First-principles data

Within HSE06+D3, AgAsO3 in R-3, no. 148 is found to have a cell volume per atom of 12 Å^3/atom. Measurements on AgAsO3 (Pca21) find a volume of 13.57 Å³/atom (diffraction). SmTiN2 in Pmmn was studied in r2SCAN meta-GGA, where its cell volume per atom equals 13 Å^3/atom. Within r2SCAN meta-GGA, Sc3MgN in Pm-3m, no. 221 is found to have a cell volume per atom of 18 Å^3/atom. ordered Hf0.5Zr0.5Au2 in P4/mmm, no. 123 (without spin polarization) was studied in r2SCAN meta-GGA, where its cell volume per atom equals 19 Å^3/atom. Within r2SCAN meta-GGA, Al3Te5 in P-1, no. 2 is found to have a cell volume per atom of 34 Å^3/atom. K3W2O7 in I4/mmm was studied in r2SCAN+rVV10, where its cell volume per atom equals 13 Å^3/atom. RhGa6 in C2/c, no. 15 was studied in r2SCAN meta-GGA, where its cell volume per atom equals 17 Å^3/atom. Within r2SCAN meta-GGA, ZnZrN2 in Pmc2_1, no. 26 is found to have a cell volume per atom of 14 Å^3/atom.